Simulation summary

monoclinic La2 O5 Sb1 in P21/c, No. 14, spin-paired calculation by r²SCAN+rVV10 → V/N 15.5 A^3/atom
monoclinic Ca2 O6 Pd1 Zr1 in P21/c, No. 14 by r2SCAN → V/N 12.1 A^3/atom
rhombohedral Pt1 Se3 W1 in R-3m, No. 166 by r²SCAN+rVV10 → V/N 21.7 A^3/atom
tetragonal Co3 In2 Rh1 Ti2 in P42/mcm, No. 132 by r2SCAN → V/N 14.5 A^3/atom
SrSb2Te4 in P21/m, no spin by r2SCAN → V/N 37.1 A^3/atom
rhombohedral Al3 Co1 O6 in R32, No. 155, spin-paired calculation by r2SCAN → V/N 8.5 A^3/atom
trigonal Cr1 Ga3 Te6 in P-31m, No. 162 by r²SCAN+rVV10 → V/N 30.0 A^3/atom
Y9C in P63/mmc by r2SCAN → V/N 31.0 A^3/atom
triclinic B1 P5 Si3 in P1, No. 1 by r²SCAN+rVV10 → V/N 18.9 A^3/atom
orthorhombic La1 Mn2 N3 Ni1 in Immm, No. 71 by r2SCAN → V/N 11.9 A^3/atom
rhombohedral Mo4 Si1 in R-3m, No. 166 by r2SCAN → V/N 14.8 A^3/atom
SrYPd2Bi3 in Pmm2 by r2SCAN → V/N 27.7 A^3/atom
trigonal lanthanum fluoride in P-3m1, No. 164 by r2SCAN → V/N 17.9 A^3/atom; vs experiment: LaF3 (P-3c1): volume 13.69 Å³/atom (diffraction)
monoclinic B12 H9 Mg1 in C2, No. 5 by r2SCAN → V/N 11.9 A^3/atom
orthorhombic B1 Pd1 Sc1 in Cmcm, No. 63 by r2SCAN → V/N 13.4 A^3/atom
orthorhombic As1 Bi1 S3 in Pnma, No. 62 by r²SCAN+rVV10 → V/N 24.8 A^3/atom
rhombohedral Al3 Ge3 Ni1 in R-3m, No. 166 by r2SCAN → V/N 19.1 A^3/atom
cubic Ir3 Mn2 O8 in P4332, No. 212 by r²SCAN+U → V/N 12.3 A^3/atom
Pb5HfO8 in P2/m by r²SCAN+rVV10 → V/N 17.9 A^3/atom
L10 FePd in P4/mmm by OFR2 → V/N 13.4 A^3/atom
tetragonal Mn1 Mo1 N2 Nb2 in P4mm, No. 99 by r2SCAN → V/N 11.8 A^3/atom
WZn3As4 in P-1 by r²SCAN+rVV10 → V/N 18.4 A^3/atom
triclinic Li2 Mo1 Te3 in P1, No. 1 by r2SCAN → V/N 27.9 A^3/atom
WBeB in Cmcm by r2SCAN → V/N 10.2 A^3/atom